Calculated properties

revPBE+D3 run on cubic niobium-tin finished: average volume per atom = 18 Å3/atom; vs experimental value: volume 18.42 Å³/atom (diffraction)
revPBE run on iridium finished: isotropic modulus of rigidity = 215 GPa, effective isotropic Young modulus Y = 533 GPa, ν (polycrystalline) = 0.237, single-crystal elastic constant C11 = 568 GPa, single-crystal elastic constant C12 = 223 GPa, single-crystal elastic constant C13 = 223 GPa; vs experimental value: shear modulus 209.6 GPa (polycrystal, 293 K), Young's modulus 538 GPa (fcc), Poisson's ratio 0.26 (fcc, 298 K, annealed), C11 600 GPa (single crystal, 294 K), C12 242 GPa (fcc, 298 K)
HSE06+D3 run on CdI2-type zirconium diselenide finished: theoretical energy gap = 0.5 eV; vs experimental value: band gap 1.2 eV
B3LYP run on type-I clathrate Ba4Au3Ge20 finished: unit-cell edge length a = 11.065 Å; vs experimental value: a = 10.797 Å (clathrate type I, 298 K)
RPBE run on CsLu7S11 (Cmce, No. 64) finished: average volume per atom = 27 Å3/atom; vs experimental value: volume 25.13 Å³/atom (293 K, diffraction)
PBEsol, harmonic, on the crystal relaxed again in that run on corundum-type chromia finished: highest Γ-point phonon frequency including LO-TO splitting = 667 cm⁻¹
BLYP run on CaB4O7 (P21/c) finished: unit-cell edge length a = 8.022 Å, unit-cell parameter b = 9.990 Å, length of lattice vector c = 14.695 Å, ∠(a, c) = 120.37 °
evGW0 run on scheelite-type strontium molybdate, based on the r2SCAN crystal structure finished: theoretical energy gap = 6.6 eV